- lead cadmium tin selenide (PbCdSn$_{2}$Se$_{4}$) [P$\bar{1}$, No. 2]: PET-MAD-S 1.6 (machine-learned potential) volume 26.8 Å³/atom
- Al$_{3}$B$_{3}$N$_{4}$P$_{2}$ [P3m1, No. 156]: rev-vdW-DF2 volume 10.6 Å³/atom
- langasite-type La$_{3}$Ga$_{5}$SnO$_{14}$, -1% biaxial strain parallel to (0001): HSE06 volume 13.2 Å³/atom; vs experiment: unstrained La3Ga5SnO14 (P321): volume = 13.19 Å³/atom (diffraction)
- ordered W$_{0.75}$Mo$_{0.25}$O$_{3}$ [Cm, No. 8]: PBEsol volume 14.0 Å³/atom
- WMoO4 [Amm2]: r²SCAN+rVV10 volume 11.4 Å³/atom
- CoPd intermetallic [P4/nmm, No. 129]: MACE-MPA-0 (machine-learned potential) volume 13.3 Å³/atom
- ordered Hf$_{0.5}$Zr$_{0.5}$S$_{1.25}$Te$_{0.75}$ [Pm, No. 6], uniaxial strain ε = -2.4% along [001]: rev-vdW-DF2 volume 25.2 Å³/atom
- ZrCo2P2 [P-3m1]: MACE-MPA-0 (machine-learned potential) volume 14.1 Å³/atom
- Hg$_{3}$SeTe$_{2}$ [I$\bar{4}$m2, No. 119], at 4 GPa: Stillinger-Weber (force field) volume 29.4 Å³/atom
- lanthanum hexaboride (LaB$_{6}$) [Pm$\bar{3}$m, No. 221]: r2SCAN volume 10.2 Å³/atom; vs experiment: volume = 10.26 Å³/atom (diffraction)
- calcium yttrium molybdenum oxide (Ca$_{3}$Y$_{2}$MoO$_{9}$) [P$\bar{3}$m1, No. 164]: HSE06 volume 14.5 Å³/atom
- monoclinic gadolinium niobate: PBEsol volume 12.4 Å³/atom
- LiF$_{2}$H [R$\bar{3}$m, No. 166], +1.5% biaxial strain parallel to (11$\bar{2}$0): LDA volume 8.1 Å³/atom
- strontium iridium germanide (SrIrGe$_{3}$) [I4mm, No. 107]: MACE-MPA-0 (machine-learned potential) volume 20.7 Å³/atom
- Na2TlNbO4 [I-42m], +2% biaxial strain in the (110) plane: PBEsol volume 16.5 Å³/atom
- palladium boride (Pd$_{3}$B$_{2}$) [Imma, No. 74]: MACE-MPA-0 (machine-learned potential) volume 12.5 Å³/atom